Ca6Ag16N (Im-3m): calculated and measured properties

Lattice constant a
- calculated, DFT (r2SCAN): 9.78 Å
- experiment: 9.784 Å (diffraction)

Volume
- calculated, DFT (r2SCAN): 20.35 Å³/atom
- experiment: 20.36 Å³/atom (diffraction)